Calculated properties

NaSr<sub>2</sub>AcTe<sub>4</sub> (P2/m) by GGA-PBEsol → volume per atom 35.8 Å³/atom
ScInCu<sub>2</sub>O<sub>4</sub> (P-6m2), periodic 2/2 multilayer by PET-MAD-S 1.6 (machine-learned potential) → volume per atom 13.2 Å³/atom
GaAl<sub>2</sub>PAs<sub>2</sub> (Imm2) by r²SCAN → volume per atom 22.0 Å³/atom
BaAl<sub>2</sub>PbO<sub>6</sub> (R-3) by GGA-PBEsol → volume per atom 14.8 Å³/atom
Sr<sub>2</sub>PdPtAs<sub>2</sub> (Pc) by r²SCAN → volume per atom 23.3 Å³/atom
ScNiF<sub>6</sub> (R-3) by PET-OMat-S (machine-learned potential) → volume per atom 13.8 Å³/atom
NbMn<sub>4</sub>Mg (F-43m) by LDA (remark: doubtful) → volume per atom 12.3 Å³/atom
CsY<sub>2</sub>TlSe<sub>4</sub> (P-6m2) by B3PW91 → volume per atom 31.0 Å³/atom
Ba<sub>2</sub>LaTaO<sub>6</sub> (R-3), +2.4% uniaxial strain parallel to [1-100] by MACE-MPA-0 (machine-learned potential) → volume per atom 16.7 Å³/atom
In<sub>4</sub>Al<sub>4</sub>SbAs<sub>7</sub> (R3m) by GGA-PBEsol → volume per atom 26.2 Å³/atom
InY<sub>2</sub>AlN<sub>4</sub> (I-4) by LDA → volume per atom 14.7 Å³/atom
Ba<sub>3</sub>Sr<sub>3</sub>Se<sub>2</sub>Te<sub>4</sub> (C2) by PET-OMat-S (machine-learned potential) → volume per atom 39.1 Å³/atom
PtAu<sub>2</sub>Zn (P4/mmm) by r²SCAN → volume per atom 15.9 Å³/atom
CaAlYZn (P4mm) by PET-OMat-S (machine-learned potential) → volume per atom 24.3 Å³/atom
MgZr3N (Pmmm), at 12 GPa by MACE-MPA-0 (machine-learned potential) → volume per atom 17.3 Å³/atom
In3Al2PSb4 (R3m), +1% biaxial strain in the (0001) plane by PET-OMat-S (machine-learned potential) → volume per atom 32.3 Å³/atom
Hf3PtS3Se5 (P3m1) by rVV10 → volume per atom 23.7 Å³/atom
Zn<sub>2</sub>Sc<sub>2</sub>Zr (I4/mmm) by AM05 → volume per atom 19.2 Å³/atom
WO<sub>2</sub>Cl<sub>2</sub> (Pmc2<sub>1</sub>), (100) biaxial strain, ε = -3% by r2SCAN+rVV10 → volume per atom 22.3 Å³/atom
Rb<sub>2</sub>PdS<sub>2</sub> (Immm) by GGA-PBEsol → volume per atom 25.6 Å³/atom
Sr2LaRuO6 (#148) by PBE0 (remark: not the ground state) → volume per atom 14.7 Å³/atom
SbTeI (P3m1) by r2SCAN+D4 → volume per atom 36.8 Å³/atom [expt.: SbTeI (C2/m): volume = 34.63 Å³/atom (diffraction)]
SrAgF<sub>4</sub> (I4/mcm) by SevenNet-l3i5 (machine-learned potential) → volume per atom 16.1 Å³/atom
CaO<sub>2</sub> (Cmcm) by BLYP → volume per atom 15.0 Å³/atom